First-principles data

hexagonal Sr₃BSbO₃ in No. 194, Bi_{Sb}, 1 out of 6 by hybrid DFT (HSE06) → calculated max. energy gap near E_F 2.864 eV, calculated highest occupied to lowest unoccupied eigenvalue gap 2.864 eV
Cu2VSe2S2 in Cmm2 by r2SCAN+D3(BJ) → calculated band-gap energy 0.00 eV
monoclinic Tl₂HfCl₄Br₂ in No. 12 by WC (remark: doubtful: it includes the strain energy of another functional's geometry) → formation enthalpy -1.46 eV per atom
trigonal TiTaN (titanium tantalum nitride) in No. 156, C_{N}, 1 out of 9 by hybrid DFT (HSE06) → substitution energy E_sub 1.26 eV
InGaN2 in Pmc21, (010) surface, 11.6 Å film by r2SCAN+SOC → ionisation energy 4.95 eV
monoclinic K₂SrZn₂S₄ (potassium strontium zinc sulfide) in No. 12, (010)-oriented surface, t_film = 6.0 Å by r2SCAN+D3(BJ)-ATM → ionisation energy 2.87 eV
PdSeO₃, v_{Se}× in a sheet, 40-site supercell, all Δμ = 0 relative to the elemental phases by AM05 (remark: doubtful: it includes the strain energy of another functional's geometry) → ΔE_f 1.88 eV
rutile IrO₂(101), t_film = 7.7 Å by hybrid DFT (HSE06) → WF 5.39 eV
tetragonal PaP₂ (protactinium phosphide) in No. 129, Y_{Pa}, 1 out of 8 by DFT (r2SCAN) → unit-cell parameter a 3.856 Å, c 7.984 Å, ⟨d_NN⟩ (dopant site, 9-fold coordination) 2.965 Å, relative change in mean atomic volume 1.162 %
monoclinic Y₂PdGa₂ intermetallic in No. 12, Zn_{Ga} (4-fold site), 25% Zn-doped by hybrid DFT (HSE06) → N(E) within ~0.4 eV of E_F 0.551 states/eV per atom
hexagonal Na₃Ca₃AlSb₄ (sodium calcium aluminum antimonide) in No. 186 by DFT (r2SCAN) → unit-cell parameter a 10.03 Å, c 7.612 Å; vs measured: a = 10.012, c = 7.604 Å (200 K, diffraction)
rhombohedral YAgAl₄Ge₂ (yttrium silver aluminum germanide) in No. 166, (101̄0)-oriented surface, t_film = 6.1 Å by EV93 → WF 3.73 eV
L12 Pt3In in Pm-3m, Ge substituting for In, 1 in 8 by TM → N(E) within ~0.4 eV of E_F 0.661 states/eV per atom
tetragonal Nb₄WMo₅ intermetallic in No. 123 by SevenNet-0 (machine-learned potential) (remark: without LO-TO splitting) → highest-frequency Γ mode without LO–TO splitting 218 cm^-1
orthorhombic Cd₂HgS₂Te(100) in No. 44, t_film = 12.9 Å by DFT (r2SCAN) → surface energy 0.29 J/m2
monoclinic Hf₂SSe₃ in No. 10, 2D form, 2-layer stack by r2SCAN+D3(BJ) → hole effective mass m_h* harmonically averaged over directions 0.209 mₑ